Simulation summary

As measured, unstrained HfO2 (P21/c) has a shear modulus of 109.2 GPa (powder, sonic resonance at room temperature). As measured, unstrained HfO2 (monoclinic, P21/c) has a Young's modulus of 240 GPa (298 K). When HfO2 [Fm-3m] (on the lattice of NpO2) is calculated with PBEsol, the shear modulus (Hill average) is 65.86 GPa, the Young's modulus (Hill average) is 166.4 GPa, the elastic constant C11 is 373.6 GPa, the elastic constant C12 is -11.00 GPa and the elastic constant C44 is 25.72 GPa. We ran PET-OMat-S (machine-learned potential) on RbCuAg2Se2 [C2/m] and found that its shear modulus (Hill average) is 6.79 GPa, its Young's modulus (Hill average) is 17.19 GPa, its Poisson's ratio (Hill average) is 0.266, its longitudinal speed of sound in a polycrystal is 2.159 km/s, its transverse speed of sound in a polycrystal is 1.218 km/s and its elastic Debye temperature is 127.6 K. We ran MACE-MPA-0 (machine-learned potential) on VNi7Ge2 [I4/mmm] and found that its shear modulus (Hill average) is 55.49 GPa, its Young's modulus (Hill average) is 149.1 GPa, its elastic constant C11 is 202.3 GPa, its elastic constant C12 is 142.5 GPa, its elastic constant C13 is 136.6 GPa and its elastic constant C33 is 193.4 GPa. When AgAlSe2 [P42/m] is calculated with PBEsol, the shear modulus (Hill average) is 4.94 GPa, the Young's modulus (Hill average) is 12.92 GPa, the elastic constant C11 is 16.68 GPa, the elastic constant C12 is 5.83 GPa and the elastic constant C13 is 4.44 GPa. When Sc2AuTl [P4/mmm] is calculated with PET-MAD-S 1.6 (machine-learned potential), the shear modulus (Hill average) is 30.21 GPa, the Young's modulus (Hill average) is 80.80 GPa, the elastic constant C11 is 120.0 GPa, the elastic constant C12 is 65.56 GPa, the elastic constant C13 is 67.80 GPa and the elastic constant C33 is 103.5 GPa. We ran MACE-MPA-0 (machine-learned potential) on HfFe2In [P4/mmm] and found that its shear modulus (Hill average) is 69.45 GPa, its Young's modulus (Hill average) is 176.0 GPa, its elastic constant C11 is 221.9 GPa, its elastic constant C12 is 68.87 GPa, its elastic constant C13 is 92.37 GPa and its elastic constant C33 is 184.9 GPa. We ran MACE-MPA-0 (machine-learned potential) on NiPtGe4 [P21212] and found that its shear modulus (Hill average) is 37.71 GPa, its Young's modulus (Hill average) is 101.6 GPa, its Poisson's ratio (Hill average) is 0.347, its longitudinal speed of sound in a polycrystal is 4.269 km/s, its transverse speed of sound in a polycrystal is 2.067 km/s and its elastic Debye temperature is 268.6 K. We ran PET-OMat-S (machine-learned potential) on Cs2PtIClBr2 [Pm] and found that its shear modulus (Hill average) is 4.51 GPa, its Young's modulus (Hill average) is 11.29 GPa, its Poisson's ratio (Hill average) is 0.252, its longitudinal speed of sound in a polycrystal is 1.818 km/s, its transverse speed of sound in a polycrystal is 1.048 km/s and its elastic Debye temperature is 97.24 K. When WMo5N3 [P3m1] is calculated with PET-MAD-S 1.6 (machine-learned potential), the shear modulus (Hill average) is 96.53 GPa, the Young's modulus (Hill average) is 257.3 GPa, the elastic constant C11 is 379.1 GPa, the elastic constant C12 is 193.6 GPa, the elastic constant C13 is 182.8 GPa and the elastic constant C33 is 436.8 GPa. We ran PET-OMAD-S (machine-learned potential) on ZrTa3Pt2Ge4 [P-1] and found that its shear modulus (Hill average) is 32.57 GPa, its Young's modulus (Hill average) is 91.88 GPa, its highest zone-centre vibration of the computed cell is 287.5 cm⁻¹, its energy relative to the Cm order is -3.593 meV/atom, its Poisson's ratio (Hill average) is 0.410 and its longitudinal speed of sound in a polycrystal is 4.029 km/s. When MnCu3Te2Se2 [Cmm2] is calculated with SevenNet-l3i5 (machine-learned potential), the shear modulus (Hill average) is 9.54 GPa, the Young's modulus (Hill average) is 25.72 GPa, the Poisson's ratio (Hill average) is 0.348, the longitudinal speed of sound in a polycrystal is 2.642 km/s, the transverse speed of sound in a polycrystal is 1.277 km/s and the elastic Debye temperature is 149.5 K. When PbFBr [Cmcm] (P21/m symmetry prior to optimization) is calculated with rVV10, the shear modulus (Hill average) is 9.40 GPa, the Young's modulus (Hill average) is 24.79 GPa, the energy relative to the Cmcm structure is 0.00 meV/atom and the Poisson's ratio (Hill average) is 0.319. We ran rVV10 on PtTeSe4 [C2/m] and found that its shear modulus (Hill average) is 13.90 GPa, its Young's modulus (Hill average) is 37.10 GPa and its Poisson's ratio (Hill average) is 0.335. When CsKOsO4 [I-4] is calculated with r2SCAN, the shear modulus (Hill average) is 3.07 GPa, the Young's modulus (Hill average) is 8.67 GPa, the elastic constant C11 is 27.98 GPa, the elastic constant C12 is 12.81 GPa and the elastic constant C13 is 12.21 GPa. When Sr3TaN3 [Cmcm] is calculated with SevenNet-0+D3(BJ) (machine-learned potential), the shear modulus (Hill average) is 31.19 GPa, the Young's modulus (Hill average) is 81.94 GPa, the Poisson's ratio (Hill average) is 0.314, the longitudinal speed of sound in a polycrystal is 4.402 km/s, the transverse speed of sound in a polycrystal is 2.294 km/s and the elastic Debye temperature is 284.2 K. When Ta2Ag [Fmmm] is calculated with MACE-MPA-0 (machine-learned potential), the shear modulus (Hill average) is 57.34 GPa, the Young's modulus (Hill average) is 154.2 GPa, the Poisson's ratio (Hill average) is 0.344, the longitudinal speed of sound in a polycrystal is 4.106 km/s, the transverse speed of sound in a polycrystal is 2.000 km/s and the elastic Debye temperature is 254.6 K. When ordered Sn0.25Si0.25Ge0.5 [Pmm2] is calculated with PBEsol, the shear modulus (Hill average) is 39.69 GPa, the Young's modulus (Hill average) is 98.46 GPa, the Poisson's ratio (Hill average) is 0.240, the Vickers hardness (empirical estimate) is 5.993 GPa, the longitudinal speed of sound in a polycrystal is 4.875 km/s and the transverse speed of sound in a polycrystal is 2.850 km/s. When TaMn2B [Cmcm] is calculated with MACE-MPA-0 (machine-learned potential), the shear modulus (Hill average) is 133.3 GPa, the Young's modulus (Hill average) is 341.5 GPa, the highest zone-centre vibration of the computed cell is 601.1 cm⁻¹, the Poisson's ratio (Hill average) is 0.281, the longitudinal speed of sound in a polycrystal is 6.259 km/s and the transverse speed of sound in a polycrystal is 3.455 km/s. We ran PBEsol on LiAgWO4 [I-4] and found that its shear modulus (Hill average) is 9.82 GPa, its Young's modulus (Hill average) is 27.17 GPa, its elastic constant C11 is 45.72 GPa, its elastic constant C12 is 28.47 GPa and its elastic constant C13 is 40.35 GPa. We ran PET-OMat-S (machine-learned potential) on Y2CrTeO8 [Cmmm] and found that its shear modulus (Hill average) is 61.31 GPa, its Young's modulus (Hill average) is 161.6 GPa, its Poisson's ratio (Hill average) is 0.318, its longitudinal speed of sound in a polycrystal is 6.688 km/s, its transverse speed of sound in a polycrystal is 3.454 km/s and its elastic Debye temperature is 488.7 K. We ran MACE-MPA-0 (machine-learned potential) on RuAl2 [Fm-3m] and found that its shear modulus (Hill average) is 31.77 GPa, its Young's modulus (Hill average) is 87.83 GPa, its elastic constant C11 is 149.6 GPa, its elastic constant C12 is 111.5 GPa, its elastic constant C44 is 44.79 GPa and its Poisson's ratio (Hill average) is 0.382. We ran PET-MAD-S 1.6 (machine-learned potential) on Na2CdPb [Cmcm] and found that its shear modulus (Hill average) is 10.76 GPa, its Young's modulus (Hill average) is 26.99 GPa, its Poisson's ratio (Hill average) is 0.254, its longitudinal speed of sound in a polycrystal is 2.509 km/s, its transverse speed of sound in a polycrystal is 1.441 km/s and its elastic Debye temperature is 154.6 K. When ordered GeS0.625Se0.125Te0.25 [P2/m] is calculated with MACE-MPA-0 (machine-learned potential), the shear modulus (Hill average) is 31.00 GPa, the Young's modulus (Hill average) is 77.38 GPa, the Poisson's ratio (Hill average) is 0.248, the longitudinal speed of sound in a polycrystal is 4.290 km/s, the transverse speed of sound in a polycrystal is 2.483 km/s and the elastic Debye temperature is 292.0 K. When Nb3Co3GeSi2 [P-6] is calculated with PET-OMat-S (machine-learned potential), the shear modulus (Hill average) is 90.81 GPa, the Young's modulus (Hill average) is 235.6 GPa, the elastic constant C11 is 299.6 GPa, the elastic constant C12 is 122.4 GPa, the elastic constant C13 is 159.4 GPa and the elastic constant C33 is 261.1 GPa. We ran SevenNet-l3i5 (machine-learned potential) on Co5PdCu2 [R3m] and found that its shear modulus (Hill average) is 63.08 GPa, its Young's modulus (Hill average) is 170.5 GPa, its elastic constant C11 is 319.1 GPa, its elastic constant C12 is 161.5 GPa, its elastic constant C13 is 113.4 GPa and its elastic constant C33 is 315.3 GPa. When Sr3Mg2Li2As4 [P-3m1] is calculated with PET-OMat-S+D3(BJ) (machine-learned potential), the shear modulus (Hill average) is 36.97 GPa, the Young's modulus (Hill average) is 87.92 GPa, the elastic constant C11 is 100.5 GPa, the elastic constant C12 is 22.54 GPa, the elastic constant C13 is 26.97 GPa and the elastic constant C33 is 73.33 GPa. We ran rigid-ion Morse (force field) on TiGeO4 [I-4m2] and found that its shear modulus (Hill average) is 92.62 GPa, its Young's modulus (Hill average) is 242.6 GPa, its elastic constant C11 is 380.2 GPa, its elastic constant C12 is 171.4 GPa, its elastic constant C13 is 158.3 GPa and its elastic constant C33 is 238.6 GPa. When LaNiO2 [P4/mmm] is calculated with r2SCAN (remark: doubtful), the shear modulus (Hill average) is 73.86 GPa, the Young's modulus (Hill average) is 191.8 GPa, the elastic constant C11 is 321.0 GPa, the elastic constant C12 is 121.6 GPa, the elastic constant C13 is 77.41 GPa and the elastic constant C33 is 253.4 GPa. We ran rVV10 on C22H2F10O2Se3 [P-1] and found that its shear modulus (Hill average) is 3.32 GPa, its Young's modulus (Hill average) is 9.13 GPa and its Poisson's ratio (Hill average) is 0.376. We ran MACE-MPA-0 (machine-learned potential) on SrLi6Zn4 [P-6m2] and found that its shear modulus (Hill average) is 11.95 GPa, its Young's modulus (Hill average) is 30.62 GPa, its elastic constant C11 is 36.88 GPa, its elastic constant C12 is 16.76 GPa, its elastic constant C13 is 15.80 GPa and its elastic constant C33 is 39.73 GPa. When PbSi4O9 [C2] is calculated with MACE-MPA-0 (machine-learned potential), the shear modulus (Hill average) is 72.69 GPa, the Young's modulus (Hill average) is 185.3 GPa, the Poisson's ratio (Hill average) is 0.275, the longitudinal speed of sound in a polycrystal is 6.988 km/s, the transverse speed of sound in a polycrystal is 3.894 km/s and the elastic Debye temperature is 572.4 K. We ran SevenNet-0 (machine-learned potential) on V2FeIr9 [P4/mmm] (remark: not the ground state) and found that its shear modulus (Hill average) is 91.49 GPa, its Young's modulus (Hill average) is 249.6 GPa, its elastic constant C11 is 394.3 GPa, its elastic constant C12 is 264.8 GPa, its elastic constant C13 is 264.2 GPa and its elastic constant C33 is 383.6 GPa.